Computed values

SrCd2O3 [P-3m1, #164] by HSE => calculated band gap 2.26 eV
CuScS2 [Pnma, #62] by DD-r²SCANH with spin-orbit coupling => calculated band gap 2.11 eV [measured: CuScS2 (P3m1): band gap = 2.05 eV (powder, diffuse reflection spectroscopy)]
Cu6SnWS8 [F-43m] by HSE => calculated band gap 1.60 eV
LiIn2 [Cmcm, #63] by r²SCAN => calculated band gap 0.00 eV
Ti3P [I-4, #82] by r²SCAN+rVV10 => calculated band gap 0.00 eV
MgB12C2 [Pm] by r²SCAN => calculated band gap 1.55 eV
LiBeP [P6_3mc, #186] by GGA-PBEsol => calculated band gap 1.41 eV
pyrite-type nickel disulphide [Pa-3, #205] by r²SCAN => calculated band gap 0.55 eV [measured: band gap = 0.3 eV (vaesite, 300 K, approximate value)]